Calculated properties

[HLE17] LaCoZn [P-62m]: density of states within about 0.2 eV of the Fermi level = 0.715 states/eV per atom
[DFT-PBEsol] LaRuCoSi2 [#119]: density of states within about 0.2 eV of the Fermi level = 0.535 states/eV per atom
[PBEsol+SOC] L10 FePt [P4/mmm], at 8 GPa: density of states within about 0.2 eV of the Fermi level = 0.658 states/eV per atom, largest spin moment on one atom = 2.756 μB, largest orbital moment on one atom, in size = 0.058 μB [expt.: FePt (P4/mmm): ordered moment = 2.8 μB (for Fe, by neutron diffraction, on a bulk sample)]
[DFT-r2SCAN] Fe2CoMn3Ni2 [#160]: density of states within about 0.2 eV of the Fermi level = 0.808 states/eV per atom, spin polarisation near the Fermi level = -61.79 %, largest spin moment on one atom = 3.683 μB
[DFT-r2SCAN] AuCu7 [#225]: density of states within about 0.2 eV of the Fermi level = 0.294 states/eV per atom, shear modulus (Hill average) = 57.02 GPa, Young's modulus (Hill average) = 153.0 GPa, elastic constant C11 = 201.5 GPa, elastic constant C12 = 140.4 GPa, elastic constant C44 = 86.43 GPa
[DFT-PBEsol] Rh2Co3 [#69], pressure: 5 GPa: density of states within about 0.2 eV of the Fermi level = 1.604 states/eV per atom, spin polarisation near the Fermi level = -50.09 %, largest spin moment on one atom = 1.776 μB
[DFT-HSE06] TiTaSnS6 [Cm]: density of states within about 0.2 eV of the Fermi level = 0.209 states/eV per atom
[DFT-r2SCAN] La2In2Ge2O [#139]: density of states within about 0.2 eV of the Fermi level = 0.496 states/eV per atom, shear modulus (Hill average) = 35.70 GPa, Young's modulus (Hill average) = 90.56 GPa, elastic constant C11 = 113.8 GPa, elastic constant C12 = 44.16 GPa, elastic constant C13 = 29.66 GPa
[DFT-HSE06] SrTiH4 [#166], pressure: 8 GPa: density of states within about 0.2 eV of the Fermi level = 0.174 states/eV per atom
[DFT-PBEsol] HfCo4Zn2Ge [#123], with the lattice vectors of HfRu4Zn2Ge: density of states within about 0.2 eV of the Fermi level = 0.631 states/eV per atom, spin polarisation near the Fermi level = 5.45 %, largest spin moment on one atom = 0.057 μB
[rev-vdW-DF2+SOC] Mn2CoPb [#216]: density of states within about 0.2 eV of the Fermi level = 1.212 states/eV per atom, largest spin moment on one atom = 3.352 μB, largest orbital moment on one atom, in size = 0.077 μB
[OFR2] TiNiGe [#187], with the lattice vectors of TiIrGe: density of states within about 0.2 eV of the Fermi level = 0.671 states/eV per atom, mean Fermi velocity = 2.590 10⁵ m/s
[DFT-PBEsol] Y2MnAl4Ge2 [#139]: density of states within about 0.2 eV of the Fermi level = 0.605 states/eV per atom, spin polarisation near the Fermi level = -36.60 %, largest spin moment on one atom = 1.093 μB
[WC] Ni5PbSi [#123], with the lattice vectors of Ni5GeSi: density of states within about 0.2 eV of the Fermi level = 0.213 states/eV per atom
[DFT-r2SCAN] Ti2Au3 [#63]: density of states within about 0.2 eV of the Fermi level = 0.515 states/eV per atom, spin polarisation near the Fermi level = 22.65 %, largest spin moment on one atom = 0.766 μB
[LDA+SOC] Ga3BN2P2 [P3m1], at 3 GPa: density of states within about 0.2 eV of the Fermi level = 0.099 states/eV per atom
[vdW-DF] Sr4AgCu3 [#25], -1% uniaxial deformation along [100]: density of states within about 0.2 eV of the Fermi level = 0.548 states/eV per atom
[WC] Pd [#229]: density of states within about 0.2 eV of the Fermi level = 1.234 states/eV per atom, mean Fermi velocity = 4.967 10⁵ m/s
[DFT-r2SCAN] GdCu2 [#74], ε_biax = +3% in the (001) plane: density of states within about 0.2 eV of the Fermi level = 0.661 states/eV per atom, spin polarisation near the Fermi level = 14.48 %, largest spin moment on one atom = 7.181 μB, energy relative to the unstrained cell = 9.532 meV/atom, mean in-plane stress, positive in tension = 2.805 GPa
[DFT-r2SCAN] La3Pt2CuIn3 [#189], +4.5% [0001]/[1-100] shear strain: density of states within about 0.2 eV of the Fermi level = 0.571 states/eV per atom, energy relative to the unstrained cell = 7.029 meV/atom, shear stress = 2.116 GPa
[BLYP] Hf7AlN2 [#225]: density of states within about 0.2 eV of the Fermi level = 0.884 states/eV per atom
[DFT-PBEsol] MnFe4Pd2Ni [#123]: density of states within about 0.2 eV of the Fermi level = 0.844 states/eV per atom, spin polarisation near the Fermi level = -11.78 %, largest spin moment on one atom = 2.922 μB
[LAK] Mo3Cr2 [#123]: density of states within about 0.2 eV of the Fermi level = 0.504 states/eV per atom
[vdW-DF-cx] Co4Ni [#71], ε_biax = -2% in the (100) plane: density of states within about 0.2 eV of the Fermi level = 1.076 states/eV per atom, spin polarisation near the Fermi level = -68.92 %, largest spin moment on one atom = 1.561 μB
[LAK] MgHg2S3 [#164] (remark: doubtful: the average over energy may be far from the value at the Fermi level itself, and can even change the other way): density of states within about 0.2 eV of the Fermi level = 0.208 states/eV per atom
[DFT-PBEsol] V4Zr [#87]: density of states within about 0.2 eV of the Fermi level = 1.596 states/eV per atom
[DFT-HSE06] Ti2Cu2GeSiSb2 [P-4m2]: density of states within about 0.2 eV of the Fermi level = 0.206 states/eV per atom, shear modulus (Hill average) = 55.04 GPa, Young's modulus (Hill average) = 141.0 GPa, elastic constant C11 = 188.5 GPa, elastic constant C12 = 92.40 GPa, elastic constant C13 = 79.74 GPa
[DFT-r2SCAN] ScPdSn [P-62m], -1% uniaxial strain along [0001]: density of states within about 0.2 eV of the Fermi level = 0.314 states/eV per atom, energy relative to the unstrained cell = 0.497 meV/atom, uniaxial stress, positive in tension = -0.732 GPa
[MS0] Ag7Ga2 [#164]: density of states within about 0.2 eV of the Fermi level = 0.266 states/eV per atom
[DFT-r2SCAN] Mo5Pd [#65]: density of states within about 0.2 eV of the Fermi level = 0.867 states/eV per atom
[BEEF-vdW] BaNi2Sb2 [I4/mmm]: density of states within about 0.2 eV of the Fermi level = 0.610 states/eV per atom
[DFT-r2SCAN] Au2InGa2 [#194], +3% uniaxial deformation along [0001]: density of states within about 0.2 eV of the Fermi level = 0.303 states/eV per atom, uniaxial stress, positive in tension = 3.649 GPa